DFT results

1. YScInN₃ (Cmcm): PET-OMat-S+D3(BJ) (machine-learned potential) compression modulus 172 GPa
2. Sn₃TeSe₅ (P31m): PET-MAD-S 1.6 (machine-learned potential) compression modulus 23 GPa
3. Al4PAs2Sb (Amm2): PET-MAD-S 1.6+D3(BJ) (machine-learned potential) compression modulus 67 GPa
4. La₅YO₉ (P3m1): MACE-MPA-0 (machine-learned potential) compression modulus 110 GPa
5. Sn₂GeSiO₈ (Pmmm): MACE-MPA-0 (machine-learned potential) compression modulus 202 GPa
6. ordered Sn₀.₀₆₂₅Ge₀.₀₆₂₅Si₀.₈₇₅ (P4̄2m): GFN1-xTB (tight binding) compression modulus 83 GPa
7. BaSrRu₂O₆ (Amm2): MACE-MPA-0 (machine-learned potential) compression modulus 144 GPa
8. PbSnO₂ (P4mm): DFT-LDA compression modulus 46 GPa
9. ZnSc₂O₄ (Fd3̄m): SevenNet-0 (machine-learned potential) compression modulus 144 GPa
10. Ca₂SiO₄ (P2₁/c): MACE-MPA-0 (machine-learned potential) compression modulus 86 GPa [measured: bulk modulus = 103 GPa (powder)]
11. ordered Sn₀.₅Ge₀.₅C₇ (P4̄2m): GFN1-xTB (tight binding) compression modulus 371 GPa
12. InAlNSb (Pmm2): DFT (PBE) compression modulus 68 GPa
13. GaAs (Pa-3), on the lattice of InAs: DFT (PBEsol) compression modulus 20 GPa [measured: unstrained GaAs (F-43m): bulk modulus = 76.9 GPa]
14. LiAsBr4 (C2/m): MACE-MPA-0+D3(BJ) (machine-learned potential) compression modulus 16 GPa
15. HfNbB₂ (Pmn2₁): PET-OMAD-S (machine-learned potential) compression modulus 204 GPa
16. PtPdNi₂Ge₄ (Pm): MACE-MPA-0 (machine-learned potential) compression modulus 124 GPa